CoMnO₅Y (Pbam) was studied in r²SCAN+U, where its crystallographic density Dx equals 5.48 g/cm³ and its energy relative to competing phases equals 19 meV/atom.
B₂GaMo₂ (Cmmm) was studied in r²SCAN, where its magnetic moment per atom equals 0.00 μ_B/atom.
NO₂ (nitrogen dioxide) (P2₁/m) was studied in HSE, where its calculated energy gap equals 3.01 eV.
Within HSE, CdHf₂O₅ (Cc) is found to have a calculated energy gap of 4.95 eV.
Within r²SCAN, Ba3MgO4 (P4/nmm) is found to have a cell volume per atom of 18.6 A^3/atom.
Within r²SCAN, FeN₆Ta₃ (P-1) is found to have a largest local moment of 3.46 Bohr magnetons, a μ0M of 0.00 T and a ferromagnetic stabilization energy relative to the lowest competing magnetic order of -194 meV per magnetic atom.
Mo₂O₁₄Tc₃Th (R-3m) was studied in r²SCAN+U, where its bulk modulus equals 107 GPa.
Ni2BeSi2 (P3m1) was studied in r²SCAN, where its formation energy from the elements equals -0.42 eV/atom.
Pd₃S₆Sc₂ (Im-3m) was studied in rev-vdW-DF2, where its formation energy from the elements equals -1.08 eV/atom.
Within r²SCAN, InNbSn (P2₁/c) is found to have a formation energy from the elements of -0.08 eV/atom.
Within GGA-PBEsol, MgCoN (P42/mmc) is found to have a cell volume per atom of 11.5 A^3/atom.
Within r²SCAN, Ba₃Bi₄Rh₂ (I2₁2₁2₁) (without spin polarization) is found to have a crystallographic density Dx of 8.13 g/cm³, an E_coh per atom of 3.49 eV/atom and a DOS at EF of 0.703 per eV per atom.
Within r²SCAN, Na3(ClO4)(O2) (P-42m) is found to have a crystallographic density Dx of 2.44 g/cm³, an energy relative to competing phases of 173 meV/atom and an E_coh per atom of 2.92 eV/atom.
Ba₂Sb₆Si (C2/m) was studied in r²SCAN, where its cell volume per atom equals 34.0 A^3/atom.
Within r²SCAN+rVV10, As₄PtSi₂ (P2₁/c) is found to have a crystallographic density Dx of 6.60 g/cm³, an energy relative to competing phases of 144 meV/atom, an E_coh per atom of 4.18 eV/atom and a DOS at EF of 0.07 per eV per atom.
Within r²SCAN, the (0001) Co₂Fe₄O₉ surface (P-3c1) is found to have an ionization potential (IP) of 6.97 eV.
Within r²SCAN, Cd₄Fe₆Te₁₃ (I-43m) is found to have a formation energy from the elements of -0.09 eV/atom.
Within r²SCAN, Ca₄Ge₅O₂₄Sr₄Ti₃ (I4₁/a) is found to have a cell volume per atom of 13.1 A^3/atom.
Within r²SCAN+rVV10, MoS3 (P-1) (remark: the magnetic order is undecided) is found to have a largest local moment of 0.57 Bohr magnetons, a μ0M of 0.00 T, a magnitude of the spin polarization at the Fermi level of 0.00 % and a ferromagnetic stabilization energy relative to the lowest competing magnetic order of -2 meV per magnetic atom.
Within GGA-PBEsol, FeGa (Pm-3m) is found to have a cell volume per atom of 11.6 A^3/atom. When FeGa (R-3m) is measured, the volume is 13.33 Å³/atom (diffraction).
Within r²SCAN, BeB₂ (beryllium diboride) (Cmcm) is found to have a calculated energy gap of 0.00 eV.
Within r²SCAN+rVV10, Cu₂FP (C2/m) is found to have a formation energy from the elements of -0.81 eV/atom.
Within r²SCAN+rVV10, F₈PdZr (P4/mmm) is found to have a crystallographic density Dx of 4.57 g/cm³, an energy relative to competing phases of 297 meV/atom, an E_coh per atom of 4.19 eV/atom and a DOS at EF of 0.17 per eV per atom.
Within r²SCAN+rVV10, Br₁₀CoPr₆ (P-1) (remark: 4f moments left out) is found to have a largest local moment of 0.67 Bohr magnetons, a μ0M of 0.00 T and a ferromagnetic stabilization energy relative to the lowest competing magnetic order of -2 meV per magnetic atom.